Computed values

We ran HSE06 hybrid DFT on PbTiO$_{2}$S in P4mm and found that its theoretical minimum vertical band gap is 2.191 eV.
We ran HSEsol on Sn3SiO8 in Pmmm (+2% biaxial strain in the (010) plane) and found that its theoretical minimum vertical band gap is 2.061 eV.
We ran HSE06@PBE on In4AlP5 in Imm2 (-1.6% biaxial strain in the (100) plane) and found that its theoretical minimum vertical band gap is 1.634 eV. Measurements on Al0.2In0.8P (P63mc) find a band gap of 1.8 eV (nanostructure, 300 K, broad cathodoluminescence peak assigned to the shell).
When ordered ZnSe$_{0.5}$Te$_{0.5}$ in P3m1 is calculated with GLLB-SC, the theoretical minimum vertical band gap is 1.120 eV. When ZnSe0.5Te0.5 (alloy, F-43m) is measured, the band gap is 2.12 eV.
We ran HSE06@PBE on SnGeSi2O8 in Pm and found that its theoretical minimum vertical band gap is 4.303 eV.
When PbCl2-type BaI$_{2}$ (+2.25% uniaxial strain along [100], other dimensions held) is calculated with PBE0, the theoretical minimum vertical band gap is 5.172 eV.
When a sheet of Al2SeS is calculated with DFT (PBE), the theoretical minimum vertical band gap is 2.672 eV.
We ran GW (G0W0@PBE) on ScNbO$_{4}$ in P-4m2 (at 12 GPa) and found that its theoretical minimum vertical band gap is 3.337 eV. Experimentally, ScNbO4 (monoclinic wolframite-type, P2/c) at ambient pressure has a band gap of 4.8 eV (powder, UV-vis diffuse reflectance).
We ran revPBE on HfS$_{2}$ in P6$_{3}$mc and found that its theoretical minimum vertical band gap is 1.924 eV.
We ran WC on elpasolite Cs$_{2}$NaScBr$_{6}$ in Fm-3m and found that its theoretical minimum vertical band gap is 3.167 eV.
We ran HSE06 hybrid DFT on a two-dimensional crystal of ordered Sn$_{0.5}$Si$_{0.25}$Ge$_{0.25}$Se$_{2}$ and found that its theoretical minimum vertical band gap is 0.845 eV.
When FeTeSe in Pmn2$_{1}$ is calculated with DFT (PBEsol), the theoretical minimum vertical band gap is 0.539 eV.
We ran DFT (PBE) on ordered BiIn$_{0.5}$Ga$_{0.5}$O$_{3}$ in P-6m2 (at 3 GPa) and found that its theoretical minimum vertical band gap is 1.998 eV.
We ran GW (G0W0@PBE) on NaNbSe2 in P63/mmc and found that its theoretical minimum vertical band gap is 1.601 eV.
When WGeSiO$_{6}$ in P2 (+2% biaxial strain in the (001) plane) is calculated with DFT (PBE), the theoretical minimum vertical band gap is 0.928 eV.
When Zn$_{2}$Cd$_{4}$SeTe$_{5}$ in Pmm2 (+2.4% biaxial strain in the (010) plane, other dimensions held) is calculated with r2SCAN meta-GGA, the theoretical minimum vertical band gap is 0.904 eV.
We ran PBE+D3(BJ) on Cs$_{5}$RbCl$_{6}$ in P-3m1 and found that its theoretical minimum vertical band gap is 4.897 eV.
When LiGaS$_{2}$ in P-3m1 (+1.5% biaxial strain in the (0001) plane) is calculated with GW (G0W0@PBE), the theoretical minimum vertical band gap is 3.081 eV. In experiments on LiGaS2 (Pna21), the optical gap is 4.02 eV (at 80 K, from a Tauc plot of absorption, on a single crystal).
We ran DFT (PBE) on SrAgOF in P4/nmm (at 2 GPa) and found that its theoretical minimum vertical band gap is 0.417 eV.
We ran HSE06 hybrid DFT on ordered Sn$_{0.5}$Si$_{0.5}$C in P-4m2 and found that its theoretical minimum vertical band gap is 2.823 eV.
When TiSiN$_{2}$O in Cc (+1% uniaxial strain along [001]) is calculated with HSEsol, the theoretical minimum vertical band gap is 3.751 eV.
When GeC in P3m1 (-3% biaxial strain in the (0001) plane) is calculated with r2SCAN meta-GGA, the theoretical minimum vertical band gap is 3.895 eV.
We ran DFT-LDA on a two-dimensional crystal of GaSe and found that its theoretical minimum vertical band gap is 2.277 eV.
We ran rSCAN on KF in Fm-3m and found that its theoretical minimum vertical band gap is 6.835 eV. When it is measured, the band gap is 10.9 eV.
When Y$_{2}$GaVO$_{7}$ in Cm is calculated with DFT (PBE), the theoretical minimum vertical band gap is 2.850 eV.
We ran HSE06@PBE on Y3Si6N11 in P4bm (+3% biaxial strain in the (001) plane) and found that its theoretical minimum vertical band gap is 4.520 eV.
We ran DFT-LDA on cubic K2SnBr6 in Fm-3m and found that its theoretical minimum vertical band gap is 0.893 eV.
When Al$_{2}$B$_{2}$N$_{3}$As in Pmm2 (at 4 GPa) is calculated with DFT (PBEsol), the theoretical minimum vertical band gap is 0.643 eV.
When Zn3S2Se in C222 (+2.4% uniaxial strain along [010], other dimensions held) is calculated with PBE+D4, the theoretical minimum vertical band gap is 0.837 eV.
We ran HSE06@PBE on NaAgNb$_{2}$O$_{6}$ in R3 (at 2 GPa) and found that its theoretical minimum vertical band gap is 3.968 eV.
We ran PBE0 on Ge$_{3}$As$_{4}$ in P-43m (remark: doubtful: the step to a band edge, which was taken from another method's bands, may not hold here) and found that its theoretical minimum vertical band gap is 1.325 eV.
We ran HSE06 hybrid DFT on 2H-SiC in P63mc (started as wurtzite) and found that its theoretical minimum vertical band gap is 5.048 eV. Experimentally, SiC (cubic, F-43m) has a smallest direct gap of 6.0 eV (300 K).